Simulation summary

Calculations on normal spinel magnesium orthostannate with r2SCAN yield a calculated smallest direct gap of 2.703 eV.
Calculations on a 2D form of NiO8Cl2 (under an in-plane biaxial strain of +1%) with PBEsol+U yield an electron affinity of 4.74 eV.
Calculations on wurtzite lithium bromide with SevenNet-0+D3(BJ) (machine-learned potential) yield a formation energy of -1.74 eV per atom. Measurements on LiBr (Fm-3m) find a formation enthalpy of -350.2 kJ/mol (298 K, thermochemical tables).
With PBE, we obtain for CsCl-type VMn (-3% equibiaxial strain in (001), other strain components zero) a density of states at the Fermi level of 0.307 states/eV per atom, a mean Fermi velocity of 5.706 10⁵ m/s, an energy relative to the unstrained cell of 44.23 meV/atom and a mean in-plane stress, positive in tension of -20.96 GPa.
Calculations on HfPdS4 (space group P2/m) with rVV10 yield a shear modulus (Hill average) of 21.39 GPa, a Young's modulus (Hill average) of 54.65 GPa and a Poisson's ratio (Hill average) of 0.277.
With PBE, we obtain for cubic perovskite BaNbO3 (space group Pm-3m) (at 6 GPa) a volume of 13.6 Å³ per atom. In the lab, BaNbO3 (Pm-3m) at ambient pressure shows a volume of 13.18 Å³/atom (diffraction).
Calculations on iron thallium telluride (Fe3TlTe3) (space group P63/m) with r2SCAN yield a density of states within about 0.4 eV of the Fermi level of 0.687 states/eV per atom, a spin polarisation near the Fermi level of 1.19 % and a largest spin moment on one atom of 2.545 μB.
Calculations on SnSi5C6 (space group P3m1) (-2.4% biaxial strain in the (0001) plane) with GFN1-xTB (tight binding) yield an electron effective mass of 0.90 electron masses.
Calculations on titanium niobium oxide (TiNbO4) (space group P-4m2) with PW91 yield a calculated band gap of 0.00 eV.
Calculations on a sheet of BiI3 with LAK yield an ionization energy of 6.85 eV.
With PBEsol, we obtain for sodium thallium chloride (NaTlCl3) (space group Fm-3m) a volume of 32.5 Å³ per atom.
With LDA, we obtain for arsenic(III) sulfide (space group P-1) ([100] axis strained uniaxially by -2.25%) an electron effective mass of 0.67 electron masses.
With r2SCAN, we obtain for titanium aluminum nitride (Ti3AlN4) (space group R-3m) a density of 5.104 g/cm³, a mean distance to the nearest neighbour of 2.069 Å, a lattice constant a of 2.956 Å, a lattice constant c of 29.22 Å and a mean distance from the Ti site to its 6 nearest neighbours of 2.115 Å.
Calculations on Y8Fe5B12 (space group Imm2) with PBE yield a magnetic moment of 0.16 μB per atom.
Calculations on zinc sulphide (space group P3m1) ([1-100] axis strained uniaxially by +2.4%) with r2SCAN yield a mean transverse strain of -0.679 %.
With optB88-vdW, we obtain for hafnium vanadium silicide (HfVSi2) (space group Pmmm) a formation energy of -0.24 eV per atom.
With PBEsol, we obtain for lanthanum gold copper selenide (La2AuCuSe4) (space group Pma2) (-3.6% (001) biaxial strain) a volume of 22.7 Å³ per atom.
With PBE, we obtain for ScInSn intermetallic (space group F-43m) a lowest optical phonon at the zone centre (negative if imaginary) of 98.07 cm⁻¹.
With LDA+U, we obtain for calcium manganite (space group Pm-3m) (at 5 gigapascals) a calculated band gap of 0.69 eV. When CaMnO3 (Pnma) at ambient pressure is measured, the band gap is 1.55 eV (onset of optical conductivity).
With PBEsol, we obtain for InAl2As2Sb (space group Imm2) ([010] axis strained uniaxially by +1.6%) a longest distance from As to its first shell of neighbours of 2.653 Å and a mean transverse strain of -0.446 %.
Calculations on sodium silver chloride (NaAgCl2) (space group P-3m1) (-2.25% equibiaxial strain in (0001), other strain components zero) with GLLB-SC yield a hole mass (harmonic mean over directions) of 1.290 m_e.
Calculations on NaBrF (space group I4/mmm) (at 3 GPa) with LDA yield a volume of 16.6 Å³ per atom.
With PBEsol, we obtain for EuIn2Al2 intermetallic (space group Imm2) a magnetic moment of 1.39 μB per atom.
With PBE, we obtain for InAl2Sb2As (space group Imm2) a formation energy of -0.23 eV per atom.
With PBE, we obtain for Ni9B2Si4 (space group I-42m) a formation energy of -0.46 eV per atom.
With PBEsol, we obtain for indium gallium aluminum phosphide (InGa3Al2P6) (space group P-4m2) (-1% (110) biaxial strain) a calculated band gap of 1.20 eV.
With PET-OMat-S+D3(BJ) (machine-learned potential), we obtain for vanadium aluminum oxide (VAl3O6) (space group R3) a lowest optical phonon at the zone centre (negative if imaginary) of 261.5 cm⁻¹.
With LDA, we obtain for indium hafnium oxide (In2Hf2O7) (space group C2/m) (at 5 gigapascals) a calculated band gap of 2.46 eV.
Calculations on TiHfCN (space group P4/mmm) with PBEsol yield a density of states within about 0.2 eV of the Fermi level of 0.301 states/eV per atom and a mean Fermi velocity of 6.585 10⁵ m/s.
With PET-OMat-S (machine-learned potential), we obtain for diiron silicide (space group P-3m1) a volume of 10.7 Å³ per atom.
With PBE, we obtain for SnSi3Ge4 (space group P-43m) (+1% (001) biaxial strain) (remark: without LO-TO splitting) a highest zone-center phonon of 371 cm⁻¹.
With MS2, we obtain for ilmenite-type MnGeO3 (space group R-3) (remark: doubtful: it includes the strain energy of another functional's geometry) a formation energy of -1.81 eV per atom.